First-principles data

| crystal | space group | functional | volume per atom [Å³/atom] | expt. |
|---|---|---|---|---|
| sodium erbium lutetium bromide Na24Er7LuBr48 | No. 2 | r2SCAN+rVV10 | 28.3 | - |
| iron boride Fe5B2 | No. 65 | r2SCAN | 9.7 | - |
| B2 LaMg | Pm-3m | r2SCAN+rVV10 | 31.1 | volume = 31.17 Å³/atom (diffraction) |
| calcium copper niobium fluoride Ca7CuNb8F48 | No. 2 | r2SCAN | 17.8 | - |
| copper gallium aluminum oxide Cu2GaAlO4 | No. 164 | r2SCAN+rVV10 | 10.3 | - |
| SrAg2GeS4 | No. 23 | r2SCAN+rVV10 | 22.1 | - |
| FeSbTe | No. 14 | r2SCAN+rVV10 | 20.1 | - |
| rubidium oxide Rb5O2 | No. 12 | r2SCAN+rVV10 | 42.9 | - |
| Li-Pd-Sn compound LiPd2Sn | No. 225 | r2SCAN | 15.6 | volume = 15.36 Å³/atom (diffraction) |
| ScAsTe | P4/nmm | r2SCAN | 22.4 | - |
| Y-Sc-Pd compound YSc5Pd6 | No. 123 | r2SCAN | 18.4 | - |
| terbium bismuth vanadium oxide TbBiV2O8 | No. 119 | r2SCANh | 13.8 | - |
| Mg14CdSn | P-6m2 | r2SCAN | 22.3 | - |
| Y3Pt5Cu2 | P4/mbm | r2SCAN | 17.9 | - |
| Ti-Pd-Zn compound Ti6PdZn | No. 200 | r2SCAN | 16.1 | - |
| AgGeSiAs3 | Cm | HSE06 | 23.1 | - |
| NiAs-type platinum monobismuthide | - | r2SCAN | 23.1 | volume = 22.13 Å³/atom (diffraction) |
| LuZrCN | P4/mmm | r2SCAN | 13.2 | - |
| Y2Rh3Al9 | Cmcm | BEEF-vdW | 16.9 | - |
| Ta-Nb-Ga compound TaNb6Ga | No. 200 | r2SCAN | 17.8 | - |
| Fe2Co2Al7 | C2/m | r2SCAN | 13.2 | - |
| CaLaCrMoO6 | Pc | r2SCAN | 11.9 | - |
| Cr-Ni compound Cr3Ni5 | No. 65 | r2SCAN | 11.3 | - |
| Sr-Cd-In-Sn compound Sr3CdIn6Sn4 | No. 71 | r2SCAN+rVV10 | 28.5 | - |
| calcite-type gallium borate | No. 167 | r2SCAN | 8.6 | volume = 8.53 Å³/atom (100 K, diffraction) |
| PrCuSn | P63mc | r2SCAN | 23.8 | - |
| cobalt tin boride Co3SnB | No. 221 | r2SCAN | 11.5 | - |
| Al35SiAs18P18 | No. 6 | r2SCANh | 21.5 | - |
| magnesium cadmium zinc sulfide Mg2CdZnS4 | No. 121 | HSE06 | 22.6 | - |
| Bi2AsSe2 | No. 12 | r2SCAN+rVV10 | 27.8 | - |
| gallium bismuth phosphide Ga2BiP | No. 122 | r2SCAN+rVV10 | 25.0 | - |
| Cs16CaHg7I8Br24 | Cm | HSEsol | 43.2 | - |